DFT (r2SCAN) predicts that Ni4Rh2Pt3 (C2/m, No. 12) has a magnetic polarization J of 0.64 T and a spin polarization at the Fermi level of -57 %.
r²SCAN+rVV10 predicts that MnSbSe4 (C2/m) (remark: metallic, and in good metals electrons carry most of the heat) has a K/G of 1.84, a longitudinal wave speed c_L of 3.30 km/s, a transverse elastic wave velocity v_t of 1.85 km/s, a Debye velocity of 2.06 km/s, a Debye temperature θ_D of 213 K and a glass limit of κ_lat of 0.47 W/(m K).
r²SCAN+U gives NiFeTeO6 (P42nm, No. 102) a paramagnetic Curie–Weiss temperature of 110 K.
DFT (r2SCAN) gives KHg(SCN)3 (P21/m, No. 11) a formation energy relative to the convex hull of 247 meV/atom, a cohesive energy per atom of 4.33 eV/atom, a volumetric mass density of 2.98 g/cc and a heat of formation with spin-orbit effects included of -0.027 eV/atom. In experiments on KHg(SCN)3 (monoclinic), the density is 3 g/cm³.
DFT (r2SCAN) gives La2Ni3 (Cmce, No. 64) a volume of 18.9 Å³/atom. In the lab, it shows a volume of 19.68 Å³/atom (diffraction).
DFT (r2SCAN) gives Ni3Rh4Si (I4/mmm, No. 139) a theoretical E_gap of 0.00 eV.
r²SCAN+U+rVV10 gives K4TlMn3Br12 (Im-3m, No. 229) an EFG asymmetry parameter η at the Mn site of 0.00, a magnitude of C_Q(Mn) of 19.6 MHz and a frequency of the uppermost Mn NQR line of 5.89 MHz.
DFT (r2SCAN) predicts that SrF (Fddd, No. 70) has an intensity reflection coefficient at 450 nm of 29 %, an intensity reflection coefficient at 550 nm of 46 %, an intensity reflection coefficient at 633 nm of 56 % and an intensity reflection coefficient at 650 nm of 57 %.
r²SCAN+rVV10 gives InSeS (P21/c, No. 14) a main component V_zz of the EFG tensor at In of 10.2 ×10²¹ V/m², an EFG asymmetry parameter η at the In site of 0.17, a magnitude of C_Q(In) of 190 MHz, a frequency of the uppermost In NQR line of 31.6 MHz, a main component V_zz of the EFG tensor at Se of 46.0 ×10²¹ V/m² and an EFG asymmetry parameter η at the Se site of 0.08.
r²SCAN shifted to the HSE06 gap predicts that Ba3WO6 (P-1, No. 2) has an index of refraction at 28° to the b-axis for a wavelength of 589 nm of 2.05, a real part of the refractive index at 589 nm with the electric field 14° off the a axis of 2.07 and a principal refractive index at 589 nm (axis inclined 31° to c) of 2.07.
r²SCAN+rVV10 predicts that BiGaSe (P3m1, No. 156) has an imaginary part of the interband dielectric function at 3 eV of 5.4 and an imaginary part of the interband dielectric function at 5 eV of 11.
DFT (r2SCAN) gives LiZn4P3 (R-3m, No. 166) an occupation n_3d per Zn atom of 10, a centre of gravity of the occupied Zn 3d states with respect to the top of the valence band of -7.47 eV, an occupation n_3p per P atom of 4.8 and a centre of gravity of the occupied P 3p states with respect to the top of the valence band of -3.09 eV.
DFT (r2SCAN) predicts that TaCo3 (I4/mmm) has a Fermi-level density of states of 0.45 per eV per atom.
DFT (r2SCAN) predicts that Sr(ClO3)2 (Fdd2, No. 43) has an average Bader volume of Sr of 16.8 Å³, an average Bader volume of Cl of 12.2 Å³ and an average Bader volume of O of 15.7 Å³.
DFT (r2SCAN) gives Ru2InSn (P4/mmm, No. 123) a density of states at the Fermi level with spin-orbit coupling of 0.32 per eV per atom.
r²SCAN+U shifted to the HSE06 gap predicts that Ba2YCoO5 (P21/c, No. 14) has a long-wavelength refractive index of 1.96, a clamped-ion dielectric permittivity ε(∞) of 3.82, an optical constant n at 589 nm of 2.01, a long-wavelength Δn of 0.071, a Δn(589 nm) of 0.087 and a reciprocal dispersive power of 23.